Computed values

orthorhombic PtSi (Pnma), neutral Pt interstitial, 32-atom cell by optB88-vdW => density of states within about 0.4 eV of the Fermi level 0.241 states/eV per atom
ZrTa2C3 (P-3m1) by PBE => density of states within about 0.4 eV of the Fermi level 0.295 states/eV per atom
LiFeP(100) surface (P4/nmm), thickness t = 7.3 Å by r2SCAN (remark: doubtful: it includes the strain energy of another functional's geometry) => surface energy 1.8 J/m²
InAl3GaSb5 (Pm) by r2SCAN => computed band gap 0.7 eV
MgCuZnO3 (P3m1) by PBEsol => density of states within about 0.2 eV of the Fermi level 0.528 states/eV per atom, spin polarisation near the Fermi level -35.27 %, largest spin moment on one atom 0.247 μB
TiSiO4 (Cmmm), neutral missing O atom (VO) (next to 1 Si and 2 Ti), 24-site supercell by PBEsol => computed widest gap near the Fermi level 1.601 eV, computed gap between filled and empty levels 0.646 eV
wurtzite GaSb (P63mc), (10-10) surface, 7.6 Å film by PBEsol => ionization potential 4.6 eV [expt.: GaSb (F-43m): ionisation energy 4.76 eV]
Hf5ZrN6(10-10) surface (P-62m), thickness t = 14.2 Å by PBE => mean distance to the nearest neighbour 2.214 Å, distance between the film's outermost nuclei 12.52 Å, shortest distance between two atoms 2.072 Å
kyanite (Al2SiO5), neutral missing Al atom (VAl) (site 3 of 4), 32-site supercell by AM05 => computed widest gap near the Fermi level 4.914 eV, computed gap between filled and empty levels 0.000 eV [expt.: undoped Al2SiO5 (kyanite, P-1): band gap 9.4 eV (300 K, normal-incidence specular reflectance)]
Rb2SnF6 (P-3), neutral missing Rb atom (VRb), 27-atom supercell, elemental reference states by SevenNet-0 (machine-learned potential) => defect formation energy 5.3 eV
TiNbRu2(110) surface (P4/mmm), thickness t = 6.5 Å by r2SCAN => surface energy 2.5 J/m²
Ti4CN3 (Pm-3m), Nb substituting for Ti (next to 6 N), 12.5% Nb by PBEsol => density of states within about 0.4 eV of the Fermi level 0.367 states/eV per atom
MoB2 (P63/mmc), S substitutional on B (SB) (site 2 of 3), sublattice concentration 1/32 by PBE => density of states within about 0.4 eV of the Fermi level 0.315 states/eV per atom
AgAl(11-20) surface (P-6m2), thickness t = 4.5 Å by PBEsol (remark: doubtful: it includes the strain energy of another functional's geometry) => surface energy 1.2 J/m²
GaAlSbAs(11-20) surface (R3m), thickness t = 4.2 Å by PBEsol => ionization potential 5.2 eV
ZrTa4C5(100) surface (C2/m), thickness t = 13.7 Å by PBEsol => density of states within about 0.2 eV of the Fermi level 0.334 states/eV per atom
Sr4As2O(100) surface (I4/mmm), thickness t = 9.7 Å by r2SCAN (remark: doubtful: it includes the strain energy of another functional's geometry) => surface energy 0.7 J/m²
RuBr3 (P63/mcm), ε_biaxial = +1.2%, strain plane (0001) by PW91 (remark: doubtful) => density of states within about 0.4 eV of the Fermi level 0.621 states/eV per atom
tetragonal TlInTe2(100) surface (I4/mcm), thickness t = 12.6 Å by PBEsol => ionization potential 5.1 eV
4H-SiC, neutral missing C atom (VC) (site 2 of 2), 32-atom supercell, Si-rich conditions by PBEsol => defect formation energy 3.3 eV
HfZrC2 (P4/mmm), (110) surface, 7.0 Å film by PBE => density of states within about 0.2 eV of the Fermi level 0.197 states/eV per atom
BaCaSn2O6 (I-42m) by MACE-MPA-0+D3(BJ) (machine-learned potential) => volume 14 Å³ per atom
InGaS3 (Cm), Ti substituting for Ga, 16.7% Ti by optB88-vdW => computed widest gap near the Fermi level 0.844 eV, computed gap between filled and empty levels 0.000 eV [expt.: undoped InGaS3 (P61): band gap 2.73 eV (imaging spectroscopic ellipsometry)]
HfNbCN (R3m), neutral Nb on the Hf site (NbHf), 28-site supercell by LDA => density of states within about 0.4 eV of the Fermi level 0.315 states/eV per atom